r2SCAN gives Cd2GeSiAs4 (space group I-42m, #121) a mass density of 5.242 g/cm3, an avg. NN distance rNN of 2.463 Å, a unit-cell edge length a of 5.677 Å, a unit cell dimension c of 12.29 Å and a mean Ge-site bond distance (CN = 4) of 2.496 Å.

PBEsol gives Cu4WTi5 (space group P4/mmm, #123) a mass density of 7.806 g/cm3, an avg. NN distance rNN of 2.650 Å, a unit-cell edge length a of 3.109 Å, a unit cell dimension c of 14.90 Å and a mean Cu-site bond distance (CN = 8) of 2.654 Å.

r2SCAN gives ordered ReSi0.5Ge0.5 (space group P21, #4) a mass density of 13.90 g/cm3, an avg. NN distance rNN of 2.421 Å, a unit-cell edge length a of 4.833 Å, a b-axis length of 4.833 Å, a unit cell dimension c of 4.842 Å and a β (conventional cell) of 90.86 degrees.

HSE06 predicts that IrCaNaH6 (space group P4/nmm, #129) has a mass density of 4.530 g/cm3, an avg. NN distance rNN of 1.865 Å, a unit-cell edge length a of 5.144 Å and a unit cell dimension c of 7.241 Å.

r2SCAN gives In9LaCa2 (space group I4/mmm, #139) (I4/mmm order with 56% unlike pairs) a mass density of 6.628 g/cm3, an avg. NN distance rNN of 3.297 Å, a unit-cell edge length a of 6.689 Å and a unit cell dimension c of 28.05 Å.

r2SCAN predicts that Pb2Ba2Sb2O (space group I4/mmm, #139) has a mass density of 6.956 g/cm3, an avg. NN distance rNN of 2.856 Å, a unit-cell edge length a of 5.112 Å, a unit cell dimension c of 17.33 Å and a mean Pb-site bond distance (CN = 2) of 2.556 Å.

PBEsol gives Mg2SnCdS4 (space group C2/m) a mass density of 4.308 g/cm3, an avg. NN distance rNN of 2.640 Å, a unit-cell edge length a of 12.77 Å, a b-axis length of 3.806 Å, a unit cell dimension c of 6.569 Å and a β (conventional cell) of 99.86 degrees.

r2SCAN predicts that SnAuSc (space group P-6m2, #187) has a mass density of 9.646 g/cm3, an avg. NN distance rNN of 2.842 Å, a unit-cell edge length a of 4.650 Å, a unit cell dimension c of 3.315 Å and a minimum Au–neighbor distance d_min of 2.685 Å.

r2SCAN predicts that AlIn5YN7 (space group R3m, #160) has a mass density of 7.582 g/cm3, an avg. NN distance rNN of 2.295 Å, a unit-cell edge length a of 3.274 Å, a unit cell dimension c of 55.79 Å and a mean In-site bond distance (CN = 6) of 2.329 Å.

PBEsol gives Nb2FeIr (space group P4/mmm) a mass density of 12.15 g/cm3, an avg. NN distance rNN of 2.727 Å, a unit-cell edge length a of 3.999 Å, a unit cell dimension c of 3.709 Å and a mean Nb-site bond distance (CN = 8) of 2.727 Å.

r2SCAN gives YInSe2 (space group C2/c, #15) a mass density of 5.714 g/cm3, an avg. NN distance rNN of 3.052 Å, a unit-cell edge length a of 15.87 Å, a b-axis length of 3.627 Å, a unit cell dimension c of 7.302 Å and a β (conventional cell) of 90.01 degrees.

PBEsol predicts that NiHg3 (space group Pm-3m) has a mass density of 15.08 g/cm3, an avg. NN distance rNN of 2.952 Å, a unit-cell edge length a of 4.174 Å and a mean Hg-site bond distance (CN = 12) of 2.952 Å.

PBEsol predicts that AlAuSe2 (space group I-42d, #122) has a mass density of 6.656 g/cm3, an avg. NN distance rNN of 2.454 Å, a unit-cell edge length a of 5.831 Å, a unit cell dimension c of 11.21 Å and a mean Au-site bond distance (CN = 4) of 2.578 Å.

r2SCAN+rVV10 predicts that zinc monosulfide (space group Cmcm, #63) has a mass density of 4.406 g/cm3, an avg. NN distance rNN of 2.418 Å, a unit-cell edge length a of 3.461 Å, a b-axis length of 12.19 Å, a unit cell dimension c of 3.481 Å and a mean Zn-site bond distance (CN = 5) of 2.470 Å. As measured, ZnS (phase not stated) has a density of 4.079 g/cm³ (300 K).

PBEsol predicts that Cs2RbIrF6 (space group I4/m) has a mass density of 5.547 g/cm3, an avg. NN distance rNN of 2.294 Å, a unit-cell edge length a of 6.516 Å, a unit cell dimension c of 9.271 Å and a mean Ir-site bond distance (CN = 6) of 2.012 Å.

r2SCAN gives Zr2N2Te (space group Immm) a mass density of 5.705 g/cm3, an avg. NN distance rNN of 2.322 Å, a unit-cell edge length a of 3.744 Å, a b-axis length of 4.123 Å, a unit cell dimension c of 12.75 Å and a minimum Zr–neighbor distance d_min of 2.154 Å.

r2SCAN+D3(BJ) predicts that C6H18N8O6Te2 (space group P-1, #2) has a mass density of 2.384 g/cm3, an avg. NN distance rNN of 1.131 Å, a unit cell dimension c of 8.196 Å and a Te-site bond distance averaged over the first neighbor shell of 2.059 Å.

PBEsol gives LiK2P (space group Cmcm, #63) a mass density of 1.730 g/cm3, an avg. NN distance rNN of 2.846 Å, a unit-cell edge length a of 9.789 Å, a b-axis length of 7.861 Å, a unit cell dimension c of 5.793 Å and a mean P-site bond distance (CN = 2) of 2.406 Å.

PBEsol predicts that CuCd (space group P4/mmm, #123) has a mass density of 9.463 g/cm3, an avg. NN distance rNN of 2.718 Å, a unit-cell edge length a of 3.171 Å, a unit cell dimension c of 3.071 Å and a mean Cd-site bond distance (CN = 12) of 2.852 Å.

r2SCAN predicts that gallium monophosphide (space group Pa-3, #205) has a mass density of 4.478 g/cm3, an avg. NN distance rNN of 2.315 Å, a unit-cell edge length a of 6.685 Å and a mean P-site bond distance (CN = 4) of 2.388 Å. Measurements on GaP (zincblende, F-43m) find a density of 4.13 g/cm³ (300 K).

r2SCAN gives MgGeAl2In2O8 (space group Cm, #8) a mass density of 5.285 g/cm3, an avg. NN distance rNN of 1.905 Å, a unit-cell edge length a of 9.799 Å, a b-axis length of 6.292 Å, a unit cell dimension c of 6.072 Å and a β (conventional cell) of 121.4 degrees.

HSE06+D3 gives PbCa2Cl6 (space group P-31m, #162) (P-31m order with 33% unlike pairs) a mass density of 3.097 g/cm3, an avg. NN distance rNN of 2.772 Å, a unit-cell edge length a of 7.255 Å and a unit cell dimension c of 11.76 Å.

r2SCAN predicts that NiSc (space group Pm-3m, #221) has a mass density of 5.505 g/cm3, an avg. NN distance rNN of 2.728 Å, a unit-cell edge length a of 3.150 Å and a mean Ni-site bond distance (CN = 8) of 2.728 Å. As measured, it has a = 3.171 Å (diffraction).

r2SCAN predicts that VMo2WO8 (space group P2/m, #10) has a mass density of 7.193 g/cm3, an avg. NN distance rNN of 1.945 Å, a unit-cell edge length a of 4.849 Å, a b-axis length of 2.727 Å, a unit cell dimension c of 9.685 Å and a β (conventional cell) of 90.38 degrees.